DFT results

potassium hydrosulfide (R3m) was studied in PBEsol, where its static dielectric constant κ equals 6.2.
ReInAl2 (I4/mmm) was studied in SevenNet-0 (machine-learned potential) (remark: without LO-TO splitting), where its highest-frequency Γ mode without LO–TO splitting equals 260 cm⁻¹.
Experiment gives InGaZnO4 (R-3m) at ambient pressure a band gap of 3.27 eV (powder, optical gap). InGaZnO4 (R3m) (at 8 GPa) was studied in HSE06, where its calculated smallest valence-to-conduction band gap at the same k-point equals 3.163 eV.
H₄SnN₂F₂ (C2/m) was studied in r2SCAN+D3(BJ) (remark: without LO-TO splitting), where its highest-frequency Γ mode without LO–TO splitting equals 3505 cm⁻¹.
tantalum diantimonide (P1̄) was studied in r²SCAN, where its density of states within about 0.4 eV of the Fermi energy equals 0.170 states/eV per atom.
Within PBEsol, Cs₂CdGeS₄ (I4̄) is found to have a conduction-band effective mass of 0.41 m_0.
Within LDA, SrRuIrSi₂ (I4̄m2) is found to have a calculated band gap of 0.00 eV.
Within r²SCAN, Be₄Se₃O (P4̄3m) is found to have a reciprocal of the direction-averaged inverse hole effective mass of 0.473 m_0, a highest Γ-point phonon frequency of the simulation cell of 655.5 cm⁻¹ and a mixing enthalpy with respect to F4̄3m BeSe and F4̄3m BeO of 280.1 meV/atom.